First-principles data

L12 AuAg₃ in Pm3̄m was studied in EAM (force field), where its lowest ω_opt(Γ) (< 0 if imaginary) equals 98.61 1/cm.
AuSbP2O7 in C2 was studied in PBEsol, where its conduction-band effective mass equals 1.17 m0.
Within PBEsol, Cu2ZnHfS4 in I-4 (+2% uniaxial strain along [110], other dimensions held) (remark: doubtful) is found to have a directionally averaged hole effective mass (harmonic mean) of 0.781 m0.
NbReS₃Se in P3m1 was studied in revTPSS, where its D(E) averaged from about 0.2 eV below to about 0.2 eV above EF equals 0.725 states/eV per atom.
Within GFN1-xTB (tight binding), Ag₅Cl₄Br in C2/m (remark: doubtful) is found to have a directionally averaged hole effective mass (harmonic mean) of 0.874 m0.
When Au (Fm-3m) is measured, the volume is 16.96 Å³/atom (diffraction). Within r2SCAN, face-centered cubic gold is found to have a mean atomic volume of 17.6 Å3/atom.
Ge4N4OS in Cm was studied in LDA, where its mean atomic volume equals 14.2 Å3/atom.
Within PBEsol, TiNiGeSi in Pmn21 is found to have a ΔHf of -0.49 eV per atom.
Within r2SCAN, TiNbN₂ in P4/mmm is found to have a D(E) averaged from about 0.2 eV below to about 0.2 eV above EF of 0.444 states/eV per atom and a Fermi-surface average of vF of 8.129 10⁵ m/s.
Within PBE, Ni₂GaBi in Pmc2₁ (uniaxial [001] strain of +2.4%) is found to have a theoretical band gap of 0.00 eV.
RbCoSn₃O₈ in Cm was studied in PBE+U, where its magnetization M equals 0.00 Bohr magnetons per atom.
Within PBE, W₂TeO₉ in Imma (ordering with Imma symmetry, 67% of pairs unlike) is found to have a conduction-band effective mass of 0.52 m0.
InAu₇O₄ in C2/m (ε_biax = +1% in the (100) plane) was studied in PBE, where its mean atomic volume equals 19.6 Å3/atom.
Within PBEsol, Al₂Zr₂O₇ in C2/m (at a pressure of 12 GPa) is found to have a directionally averaged hole effective mass (harmonic mean) of 1.568 m0.
In the lab, AgGaS2 (I-42d) shows a volume of 21.15 Å³/atom (diffraction). Within LDA, silver thiogallate in Pmn2₁ is found to have a mean atomic volume of 20.7 Å3/atom.
Within MACE-MPA-0 (machine-learned potential), SnGe₂Se₃ in C2/m is found to have a mean atomic volume of 24.2 Å3/atom.
Within AM05, yttrium orthoaluminate in Pnma (remark: doubtful: it includes the strain energy of another functional's geometry) is found to have a relative total energy (Pm3̄m phase taken as zero) of -131.7 meV atom⁻¹.
Ta₂MoC₃ in I4/mmm was studied in PET-OMat-S (machine-learned potential), where its single-crystal elastic constant C44 equals 140.0 GPa.
half-Heusler MgAuSn was studied in PBE+D3+SOC, where its theoretical band gap equals 0.00 eV.
antifluorite potassium selenide (constrained to the K₂S lattice) was studied in r²SCAN+D3(BJ), where its theoretical band gap equals 2.84 eV.
SrCdAsI in Pmm2 was studied in SevenNet-l3i5+D3(BJ) (machine-learned potential) (remark: doubtful: it relaxed to a cell whose proportions differ from the given one's by over 8%; without LO-TO splitting), where its highest optical phonon frequency at Γ equals 212 1/cm.
HfRuN₂ in P6̄m2 was studied in PBE (remark: doubtful), where its ΔHf equals -0.19 eV per atom.
Within PBEsol, ScInN₂ in P4/mmm is found to have a relative energy E_rel (reference: P2/m ordering) of 26.12 meV atom⁻¹.
GaAlAsSb in R3m (constrained to the GaAlPSb lattice) was studied in PBEsol, where its theoretical band gap equals 0.51 eV.